DFT results

| compound | space group | system | functional | result | experimental value |
|---|---|---|---|---|---|
| monoclinic GaSc3Y2N6 | #8 | - | GGA-PBEsol | average electron effective mass 0.25 m_e | - |
| wurtzite AlSb | P63mc | - | GGA-PBEsol | wavenumber of the lowest-lying optical phonon at the Brillouin zone centre (negative if imaginary) 44.19 cm^-1 | - |
| trigonal NbTi4CrN6 | #164 | - | DFT-LDA | net magnetic moment μ 0.16 Bohr magnetons per atom | - |
| tetragonal CrVLu2O6 | #123 | - | GGA-PBE | mean density of states in a window of roughly ±0.2 eV centred on EF 0.319 states/eV per atom; spin polarization ratio near the Fermi energy 34.08 %; highest spin moment of any atom 2.542 μB | - |
| monoclinic Pt3TiSi4 | #6 | -1.5% isotropic strain within the (001) plane | GGA-PBE | calculated band gap Eg 0.00 eV | - |
| monoclinic WSSe | #8 | - | GFN1-xTB (tight binding) | hole conductivity effective mass (directional harmonic mean) 0.755 m_e | - |
| orthorhombic Pt2LaKSb2 | #25 | -1.5% isotropic strain within the (001) plane | vdW-DF-cx | mean density of states in a window of roughly ±0.2 eV centred on EF 0.558 states/eV per atom | - |
| orthorhombic MgSiN2 | Pna21 | - | GGA-PBEsol | calculated band gap Eg 4.04 eV | band gap 5.6 eV (wurtzite-type superstructure, orthorhombic, powder, X-ray absorption and emission spectroscopy) |